First-principles data

According to r2SCAN meta-GGA, MgO5V2 (space group Cmcm, orthorhombic) has a mean atomic volume of 13 A^3/atom.
According to r2SCAN+rVV10, Ba2OSiSr (space group Pnma, orthorhombic) has a mean atomic volume of 29 A^3/atom.
At the r2SCAN meta-GGA level, MnS3Sr2 (space group Pmn2_1, orthorhombic) shows a mean atomic volume of 26 A^3/atom.
According to r2SCAN meta-GGA, ScSi3Y3 (space group Cc, monoclinic) has a mean atomic volume of 22 A^3/atom.
At the r2SCAN meta-GGA level, Al2N4NiZr (space group P3m1, trigonal) shows a mean atomic volume of 11 A^3/atom.
According to r2SCAN+rVV10, S5Sc2Ta (space group P-1, triclinic) has a mean atomic volume of 20 A^3/atom.
According to r2SCAN+rVV10, ZrW2O7 (space group C2/c) has a mean atomic volume of 12 A^3/atom.
At the r2SCAN+rVV10 level, GeHfIn2Te6 (space group R3, rhombohedral) shows a mean atomic volume of 32 A^3/atom.
According to r2SCAN meta-GGA, O6Ru2Zr (space group Pnnm, orthorhombic) has a mean atomic volume of 11 A^3/atom.
At the r2SCAN meta-GGA level, CrN5Y3 (space group P4/nmm, tetragonal) (spin-restricted) shows a mean atomic volume of 14 A^3/atom.
At the r2SCAN+rVV10 level, MgMnTa2Se6 (space group P3) shows a mean atomic volume of 22 A^3/atom.
At the r2SCAN meta-GGA level, FeOsY (space group Cmcm, orthorhombic) shows a mean atomic volume of 17 A^3/atom.
At the r2SCAN meta-GGA level, ZrO2 (space group Pbcn) shows a mean atomic volume of 12 A^3/atom. Experimentally, ZrO2 (P21/c) has a volume of 11.74 Å³/atom (diffraction).
According to r2SCAN+rVV10, BiFO6P2 (space group P-1, triclinic) has a mean atomic volume of 14 A^3/atom.
According to r2SCAN meta-GGA, Fe9N2Pd3 (space group P-3m1, trigonal) has a mean atomic volume of 12 A^3/atom.
At the r2SCAN+U+rVV10 level, MnO7SeW (space group P-3, trigonal) shows a mean atomic volume of 12 A^3/atom.